First-principles data

## Sc2SiSe (space group P4/mmm)
r2SCAN results
V/N: 20.4 Å³/atom

## Ti2HfSn (space group Cmcm)
HSE03 results
V/N: 19.0 Å³/atom

## HfTaNbC3 (space group I4mm)
HSE06 results
V/N: 11.5 Å³/atom

## thortveitite (scandium disilicate) (space group C2/m)
r2SCAN results
V/N: 11.5 Å³/atom
experiment: volume = 11.47 Å³/atom (diffraction)

## Ti4CoP (space group I422)
HSE06 results
V/N: 14.3 Å³/atom

## tiemannite (mercury selenide), under biaxial strain of -1% in the (111) plane
MS1 results
V/N: 29.1 Å³/atom
experiment: unstrained HgSe (F-43m): volume = 28.15 Å³/atom (diffraction)

## ordered Sn0.25Ge0.75 (space group I-42d)
PET-OMAD-S (machine-learned potential) results
V/N: 25.5 Å³/atom

## ordered Mg0.25Cd0.5Zn0.25Se (space group Amm2)
SG4 results
V/N: 26.2 Å³/atom

## ordered Ta0.5Nb1.5Se (space group P4mm), under biaxial strain of -1.5% in the (001) plane
vdW-DF-cx results
V/N: 18.1 Å³/atom

## BeHg3S4 (space group P-43m)
HSE12 results
V/N: 22.4 Å³/atom

## WRu2Zn (space group Fm-3m)
LAK results
V/N: 14.5 Å³/atom

## TiAl2Si (space group I4/mmm)
SevenNet-l3i5 (machine-learned potential) results
V/N: 15.1 Å³/atom

## ordered Si0.4375Ge0.5625 (space group P3m1), ε_[0001] = +0.8%, uniaxial
LDA results
V/N: 20.9 Å³/atom

## Hf4N (space group Pm-3m)
PET-OMat-S (machine-learned potential) results
V/N: 18.3 Å³/atom

## RbLi2InBr5Cl (space group P1), at a pressure of 4 GPa
r2SCAN results
V/N: 26.7 Å³/atom

## Lu2CrO6 (space group I-42m)
PBEsol results
V/N: 12.7 Å³/atom